crystal  space group  experiment  functional  V/N [Å3/atom]
Mg4S3Te  Pm  -  GGA-PBEsol  24.8
AuCuI2  P3m1  -  PET-OMat-S+D3(BJ) (machine-learned potential)  29.5
rocksalt CaTe  -  volume 31.93 Å³/atom (diffraction)  LDA  30.2
STeZn2  P3m1  -  Stillinger-Weber (force field)  24.3
O6SnSr2Ti  I4/m  -  GGA-PBEsol  12.5
fergusonite LuO4Ta  C2/c  LuO4Ta (P2/c): volume 11.92 Å³/atom (diffraction)  SevenNet-l3i5 (machine-learned potential)  12.0
In4P2AsBi  P1  -  GGA-PBEsol  28.9
AlAsGa3P3  Cm  -  PET-OMAD-S (machine-learned potential)  20.8
Sb4Se3Te3  P1  -  PET-OMAD-S+D3(BJ) (machine-learned potential)  27.1
NbO4Y  P2/c  NbO4Y (C2/c): volume 12.22 Å³/atom (diffraction)  MACE-MPA-0 (machine-learned potential)  12.7
BiPSb2Sr2  Imma  -  MACE-MPA-0 (machine-learned potential)  33.2
Hf2N2S  P63/mmc  -  GGA-PBEsol  13.8
K8O12SiSn3  Pm  -  GGA-PBEsol  16.6
Ga3In3Se2Te4  Cm  -  PET-OMat-S+D3(BJ) (machine-learned potential)  31.2
AsBrSn2  Pmn21  -  rev-vdW-DF2  29.4
AlB2-type HfB2  P6/mmm  volume 9.90 Å³/atom (diffraction)  PET-OMat-S (machine-learned potential)  10.0
AlB2P3  I-4m2  -  r²SCAN  14.3
Al3In2N6Sc  P3m1  -  MACE-MPA-0 (machine-learned potential)  13.0
As2Fe2K  I4/mmm  -  SevenNet-l3i5 (machine-learned potential)  20.0
BaSrTi2O6  P4/mmm  -  rigid-ion Morse (force field)  12.4
O7Sc2Ti2  C2/m  -  rigid-ion Morse (force field)  13.2
AlAs2Ga2P  P3m1  -  PET-OMAD-S (machine-learned potential)  21.9
CGe2O2  I-4m2  -  MACE-MPA-0+D3(BJ) (machine-learned potential)  12.4
Sc2TaVO8  I-4  -  r²SCAN  10.7